Simulation summary

When TaSbO₅ (I4mm) (under an applied pressure of 2 GPa) is calculated with r²SCAN, the cell volume per atom is 18.2 Å3/atom.
Experiment gives ZrSe3 (P21/m) a volume of 23.74 Å³/atom (diffraction). When ZrSe₃ (P2₁/m) is calculated with rev-vdW-DF2, the cell volume per atom is 23.8 Å3/atom.
We ran GGA-PBEsol on Ta3Pb (Pm-3n) and found that its cell volume per atom is 18.7 Å3/atom.
When Au (Fm-3m) is measured, the volume is 16.88 Å³/atom (293 K, diffraction). When fcc Au is calculated with LDA, the cell volume per atom is 16.9 Å3/atom.
When CaCeZr₂O₇ (Imma) ((100) in-plane biaxial strain of +3%) is calculated with GGA-PBE, the cell volume per atom is 14.3 Å3/atom.
When CsLiAu₂Cl₆ (I4̄m2) (under an applied pressure of 1.5 GPa) is calculated with SevenNet-0 (machine-learned potential), the cell volume per atom is 28.3 Å3/atom.
When HfTi (C2) is calculated with GGA-PBEsol, the cell volume per atom is 19.2 Å3/atom.
In the lab, YB2 (P6/mmm) shows a volume of 12.12 Å³/atom (diffraction). When AlB2-type YB₂ is calculated with GGA-PBEsol, the cell volume per atom is 11.8 Å3/atom.
Experimentally, unstrained SrTiO3 (Pm-3m) has a volume of 11.91 Å³/atom (diffraction). When cubic SrTiO₃ ((111) in-plane biaxial strain of -1.5%) is calculated with rigid-ion Morse (force field), the cell volume per atom is 11.8 Å3/atom.
We ran GGA-PBE on Al₂TaSbO₈ (P2) and found that its cell volume per atom is 10.4 Å3/atom.
We ran GGA-PBE on Zn₄InAlO₇ (P6₃/mmc) and found that its cell volume per atom is 12.0 Å3/atom.
When Ga₄TeSe₂S (R3m) ((0001) in-plane biaxial strain of +3%) is calculated with PET-OMAD-S+D3(BJ) (machine-learned potential), the cell volume per atom is 24.3 Å3/atom.
When Al3NP2 (P3m1) (+1.5% biaxial strain in the (0001) plane) is calculated with GGA-PBE, the cell volume per atom is 17.6 Å3/atom.
When LaY₂GaO₆ (P3m1) is calculated with GGA-PBEsol, the cell volume per atom is 13.1 Å3/atom.
When AuCuSn₂ (C2/m) (uniaxial [001] strain of -1%) is calculated with PET-OMAD-S (machine-learned potential), the cell volume per atom is 20.3 Å3/atom.
We ran PET-OMat-S (machine-learned potential) on GaAlBi2 (P3m1) (-3% uniaxial strain along [0001]) and found that its cell volume per atom is 33.2 Å3/atom.